YbPb (P4/mmm): calculated and measured properties

Formation energy
- experiment: -130 kJ/mol, or -0.6737 eV/atom (formation enthalpy, 300 K, direct synthesis calorimetry)
- experiment: -116.9 kJ/mol, or -0.6058 eV/atom (formation enthalpy, 298 K, Knudsen effusion mass spectrometry)
- calculated, MACE-MPA-0 (machine-learned potential): -0.553 eV/atom
- calculated, DFT (PBEsol): -0.538 eV/atom
- calculated, DFT (r2SCAN): -0.642 eV/atom
- calculated, PET-OMat-S (machine-learned potential): -0.38 eV/atom

Lattice constant a
- experiment: 3.596 Å (diffraction)
- calculated, DFT (r2SCAN): 3.56 Å

Lattice constant c
- experiment: 4.443 Å (diffraction)
- calculated, DFT (r2SCAN): 4.469 Å